Simulation summary

## CdHgZnS₃(010) surface (Imm2), 5.9 Å film
LDA results
surface energy γ: 0.53 J m-2

## Na₃Ag₂F₅(010) surface (Immm), 4.9 Å film
HSE06@PBE results
calculated lowest direct band-gap energy E_dir: 3.664 eV

## tin monoselenide, (110) thin film, about 11 Å thick
r2SCAN results
remark: doubtful: the k-mesh, or the interpolation on it, may be too coarse
work function Φ: 4.08 eV

## ordered Ge₀.₅Si₀.₅O₂ (C222₁)
PBEsol results
formation energy from the elements: -2.28 eV atom⁻¹

## K₄AgAuBiSb (Cm)
PBE results
cell volume per atom: 35.9 Å³/atom

## CoCu₂ (I4/mmm)
revPBE results
N(E) within ~0.2 eV of EF: 0.760 states/eV per atom
average electron speed at the Fermi level: 3.756 10⁵ m/s
spin polarisation near the Fermi level: -60.73 %
maximum spin magnetic moment on a single atom: 1.605 μ_B

## zinc-blende CdS (F-43m)
r²SCAN+D3(BJ) results
directionally averaged hole effective mass (harmonic mean): 0.352 m_0
experiment: CdS (phase not stated): hole mass = 0.8 m_e (weighted average)

## Au (Fm-3m), (111) surface, 12.0 Å film
PBEsol results
remark: doubtful: it includes the strain energy of another functional's geometry
surface energy γ: 1.03 J m-2
experiment: Au (Fm-3m): mean surface energy = 1.4 J/m² (solid-vapor)

## ordered In₁.₅Al₀.₅O₃ (R3), neutral Al self-interstitial, 40-atom cell, from the pure elements
LDA results
remark: doubtful: it includes the strain energy of another functional's geometry
ΔEf: -0.05 eV

## AgAl₃(010) surface (R-3m), 4.3 Å film
PBEsol results
N(E) within ~0.2 eV of EF: 0.423 states/eV per atom

## ordered Mg₀.₂₅Cd₀.₇₅Se₀.₅Te₀.₃₇₅S₀.₁₂₅ (Cm)
LAK results
remark: doubtful: it includes the strain energy of another functional's geometry
enthalpy of mixing ΔH_mix from the Pm end members MgCd₃Se₂Te₂ and MgCd₃Se₂S₂: 7.930 meV atom⁻¹

## PtNi₅(110) surface (Pmmm), 8.4 Å film
PBE results
mean nearest-neighbour (NN) spacing: 2.481 Å
film thickness (nucleus to nucleus): 6.462 Å
separation of the closest pair of atoms: 2.456 Å

## HfTi2 (C2/m), (110) surface, 8.8 Å film
PBE results
N(E) within ~0.2 eV of EF: 1.361 states/eV per atom

## hexagonal molybdenum phosphide, Sb at the P position, under +2% of biaxial strain in the (0001) plane, 1 in 18
PET-MAD-S 1.6 (machine-learned potential) results
ΔE_sub: 2.53 eV

## diyttrium carbide electride(11-20) surface, 5.4 Å film
r2SCAN results
work function Φ: 2.96 eV
experiment: Y2C (R-3m): work function = 2.9 eV (polycrystal, photoelectron spectroscopy)

## CoFe(010) surface (Amm2), 8.0 Å film
PBE results
magnetic moment per atom: 2.23 μB/atom

## thortveitite-type indium germanate, Pb at the In position, 1 in 6
LDA results
remark: doubtful: the moment doesn't fit the electron count, so bands are partly filled on this k-mesh
net spin magnetization integrated over the cell: 0.798 μ_B
maximum spin magnetic moment on a single atom: 0.164 μ_B

## ordered W₀.₅Mo₀.₅O₃ (Pm), atomically thin sheet, 1 layer
LDA results
remark: doubtful
electron affinity χ: 7.34 eV

## ZrTaC₂ (P4/mmm)
LAK results
remark: doubtful: it includes the strain energy of another functional's geometry
enthalpy of mixing ΔH_mix from the Fm-3m end members TaC and ZrC: -1.830 meV atom⁻¹

## δ-tungsten mononitride (P-6m2), Nb at the W position, 1 in 18
LAK results
remark: doubtful: it includes the strain energy of another functional's geometry
ΔE_sub: -2.22 eV

## Ni₃Sn₂Sb₂ (C2/m)
PBE results
remark: doubtful: it includes the strain energy of another functional's geometry
formation energy from the elements: -0.06 eV atom⁻¹

## cubic Laves phase NbCr₂
PBE results
N(E) within ~0.4 eV of EF: 1.037 states/eV per atom

## aluminum diboride(11-20) surface (P6/mmm), 6.0 Å film
PET-OMat-S (machine-learned potential) results
surface energy γ: 2.07 J m-2

## TaInS₂ (P-6m2)
PBEsol results
calculated energy band gap: 0.00 eV